First-principles data

formula  symmetry  case  method  computed VBM–CBM gap [eV]  expt.
tetragonal Mg16PoS7Se8  I-42m, tetragonal  nonmagnetic calculation  r²SCANh  3.35  -
Cs4RhO5  I4  -  HSE06  2.02  -
monoclinic B16P16RhSi31  C2, monoclinic  -  HSE06  0.38  -
orthorhombic CF2N2Sr2  Cmce, orthorhombic  -  HSE06  5.20  -
Tl2HgSnSe4  I-42m  -  HSE06  1.30  band gap = 1.26 eV
tetragonal Ba5O4  I4/m, tetragonal  -  r²SCAN+rVV10  0.00  -
monoclinic ordered Hf0.9375Ti0.0625O2  Cm, monoclinic  -  HSE06  4.22  -
tetragonal CuMgZr2  P4mm, tetragonal  -  r2SCAN  0.00  -